Calculations on Mg2SnSe2Te in P3m1 (at 1.5 gigapascals) with DFT-PBE yield an atomic volume of 24 A^3/atom.
With DFT-PBEsol, we obtain for BaSnF6 in R-3 an atomic volume of 22 A^3/atom.
Calculations on SrMgCuP2 in P3m1 with RPBE yield an atomic volume of 22 A^3/atom.
With MACE-MPA-0 (machine-learned potential), we obtain for YCl3 in P63/m (at 1 GPa) an atomic volume of 24 A^3/atom. Experiment gives YCl3 (C2/m) at ambient pressure a volume of 31.05 Å³/atom (diffraction).
Calculations on CaSnMoO6 in P312 with DFT-PBE yield an atomic volume of 14 A^3/atom.
Calculations on rhombohedral Sb in R-3m (at 4.5 GPa) with revTPSS yield an atomic volume of 28 A^3/atom. Measurements on Sb (R-3m) at ambient pressure find a volume of 30.20 Å³/atom (diffraction).
With rigid-ion Morse (force field), we obtain for tetragonal ZrO2 (remark: doubtful) an atomic volume of 11 A^3/atom. In experiments on ZrO2 (P42/nmc), the volume is 11.13 Å³/atom (diffraction).
Calculations on Hf2Zr3N5 in I4/mmm with DFT (LDA) yield an atomic volume of 11 A^3/atom.
Calculations on In2Al3P5 in Imm2 (-1% biaxial strain in the (100) plane) with GFN1-xTB (tight binding) yield an atomic volume of 23 A^3/atom.
Calculations on GeSSe in P21/m with optB88-vdW yield an atomic volume of 22 A^3/atom.
With DFT-PBE, we obtain for Na3PtO2 in P42/mnm an atomic volume of 17 A^3/atom.
Calculations on HfMoS3Te in P3m1 ((0001) biaxial strain, ε = -1%) with rev-vdW-DF2 yield an atomic volume of 21 A^3/atom.
Calculations on WMoSe2Te2 in P-6m2 with DFT (LDA) yield an atomic volume of 22 A^3/atom.
Calculations on BiNbBr8 in C2/m ((001) biaxial strain, ε = +0.75%) with PET-OMat-S+D3(BJ) (machine-learned potential) yield an atomic volume of 33 A^3/atom.
With DFT-PBEsol, we obtain for ZnSiN2 in R3m an atomic volume of 10 A^3/atom.
With SevenNet-0 (machine-learned potential), we obtain for Ti3TaCo12 in R-3m an atomic volume of 12 A^3/atom.
Calculations on Sr2FeSeO6 in Fm-3m with DFT-PBEsol yield an atomic volume of 12 A^3/atom.
With PBE+D3, we obtain for beta-quartz GeO2 an atomic volume of 17 A^3/atom. Measurements on GeO2 (P42/mnm) find a volume of 9.26 Å³/atom (diffraction).
With PBE+D3(BJ), we obtain for W4Se5Te3 in Cm an atomic volume of 22 A^3/atom.
Calculations on Ni2AuSn in Fm-3m with DFT-r2SCAN yield an atomic volume of 14 A^3/atom.
Calculations on In5AlP6 in Cm (-1% uniaxial strain along [001]) with DFT-PBEsol yield an atomic volume of 24 A^3/atom.
With DFT-PBEsol, we obtain for fluorite-type CoSi2 ((001) biaxial strain, ε = +1%) an atomic volume of 13 A^3/atom. When unstrained CoSi2 (Fm-3m) is measured, the volume is 12.87 Å³/atom (diffraction).
Calculations on NaCl-type GaP with PBE+D4 yield an atomic volume of 17 A^3/atom. In the lab, GaP (F-43m) shows a volume of 20.24 Å³/atom (diffraction).
With DFT-r2SCAN, we obtain for Mo3Ge2Si4 in Fmm2 an atomic volume of 14 A^3/atom.
Calculations on YScGaN3 in P3m1 (ε_[11-20] = -1%, uniaxial) with PET-MAD-S 1.6 (machine-learned potential) yield an atomic volume of 12 A^3/atom.
Calculations on Hf2S3Se in P3m1 with PET-OMAD-S+D3(BJ) (machine-learned potential) yield an atomic volume of 21 A^3/atom.
With RPBE, we obtain for B1 CsCl (ε_[110] = +2%, uniaxial) an atomic volume of 49 A^3/atom. Experimentally, unstrained CsCl (Fm-3m) has a volume of 43.24 Å³/atom (diffraction).
With GFN1-xTB (tight binding), we obtain for Al3P2As in P3m1 (+0.5% uniaxial strain along [0001]) an atomic volume of 22 A^3/atom.
Calculations on Pb9TiO11 in P4 (-0.75% biaxial strain in the (001) plane) with PET-OMat-S+D3(BJ) (machine-learned potential) yield an atomic volume of 19 A^3/atom.
Calculations on MgSnO2 in Pmc21 with DFT-PBEsol yield an atomic volume of 17 A^3/atom.
Calculations on BaSrO2 in R-3m with PBE+D3(BJ) yield an atomic volume of 27 A^3/atom.
Calculations on RuPtNi2Ge4 in Pm ((010) biaxial strain, ε = +1.5%) with PET-OMat-S (machine-learned potential) yield an atomic volume of 15 A^3/atom.